Within BLYP, V₂HfN (Cmmm) is found to have a formation energy of -0.9 eV/atom.

Ca2GeS3 (C2/c) was studied in LDA, where its bulk modulus equals 64 GPa.

Sn₂MgSrO₆ (R3) (at the lattice parameters of MgCdSn₂O₆) was studied in HSE, where its calculated band gap equals 4.4 eV.

SnSSe (P6₃mc) (+2% biaxial strain parallel to (0001)) was studied in rev-vdW-DF2, where its volume equals 25 Å³/atom.

Within GGA-PBEsol, ScInSe₂ (P4/mmm) is found to have a formation energy of -1.0 eV/atom.

NiPdCs₂H₆ (P-3m1) was studied in r²SCAN, where its elastic constant C13 equals 6.99 GPa, its elastic constant C33 equals 136.9 GPa, its elastic constant C44 equals 4.97 GPa, its Poisson's ratio (Hill average) equals 0.306, its longitudinal speed of sound in a polycrystal equals 3.102 km/s and its transverse speed of sound in a polycrystal equals 1.642 km/s.

Nb₂Ta₂CN (P3m1) was studied in PET-OMAD-S (machine-learned potential) (remark: without LO-TO splitting), where its highest zone-center phonon frequency equals 648 cm-1.

Ba3Sn2GeF18 (R32) was studied in r²SCAN+rVV10 (remark: doubtful: it includes the strain energy of another functional's geometry), where its formation energy equals -3.4 eV/atom.

SnCd₂S₃ (Immm) was studied in GGA-PBEsol, where its bulk modulus equals 73 GPa.

Within r²SCAN, Lu3Ta2N5O2 (I4/mmm) is found to have a density of 10.51 g/cm³, a mean distance to the nearest neighbour of 2.099 Å, a lattice constant a of 4.014 Å, a lattice constant c of 19.39 Å and a mean distance from the Lu site to its first shell of neighbours of 2.653 Å.

zirconium germanate (ZrGeO₄) (R-3m) was studied in SevenNet-l3i5 (machine-learned potential), where its volume equals 10 Å³/atom. Measurements on ZrGeO4 (I41/a) find a volume of 10.41 Å³/atom (diffraction).

Within revPBE0, Mn₂Al₂BaO₈ (P-3) is found to have a net magnetic moment of 0.5 μB/atom.

NiRu₃ (Imm2) was studied in HSE03, where its bulk modulus equals 319 GPa.

Within GGA-PBEsol, Zn₃Rh₄P (I4/mmm) (remark: without LO-TO splitting) is found to have a highest zone-center phonon frequency of 284 cm-1.

Within r²SCAN+rVV10, Zn₂Co₃Ge (P-3m1) is found to have a calculated band gap of 0.0 eV.

ZnNaCs₂F₆ (Fm-3m) (+1% biaxial strain parallel to (111)) was studied in GGA-PBEsol (remark: doubtful: the average over energy may be far from the value at the Fermi level itself, and can even change the other way), where its density of states within about 0.2 eV of the Fermi level equals 0.958 states/eV per atom.

Within PET-OMat-S (machine-learned potential), niobium diarsenide (NbAs₂) (C2/m) (+2.4% biaxial strain parallel to (001)) is found to have a volume of 19 Å³/atom. In experiments on unstrained NbAs2 (C2/m), the volume is 18.01 Å³/atom (295 K, diffraction).

Within GGA-PBEsol, ReSTe (F-43m) (-3% uniaxial strain along [110]) is found to have a volume of 21 Å³/atom. Measurements on unstrained ReSTe (F-43m) find a volume of 21.11 Å³/atom (296 K, diffraction).

ordered Y₂PTe₀.₂₅Se₀.₇₅ (Imm2) (P = 1 GPa) was studied in PET-OMat-S (machine-learned potential), where its volume equals 24 Å³/atom.

Within AM05, Ge₃Si₄C₃ (Cm) (+1% biaxial strain parallel to (100)) is found to have a calculated band gap of 0.0 eV.

HgNa₂SiSSe₃ (Cm) (at the lattice parameters of Ag₂HgSiSSe₃) was studied in HSE, where its calculated smallest direct gap equals 2.244 eV and its median energy of the optical transitions equals 6.651 eV.

Sn₄ZnAlIn₄Mg₂ (I222) (-1% biaxial strain parallel to (010)) was studied in r²SCAN, where its density of states within about 0.4 eV of the Fermi level equals 0.337 states/eV per atom and its mean in-plane stress, positive in tension equals -1.024 GPa.

InGa4P2N2Sb (Cm) (at 5 GPa) was studied in BLYP, where its calculated band gap equals 0.0 eV.

Co₂RhMgC (P4/mmm) (+0.75% biaxial strain parallel to (001)) was studied in GGA-PBEsol, where its volume equals 11 Å³/atom.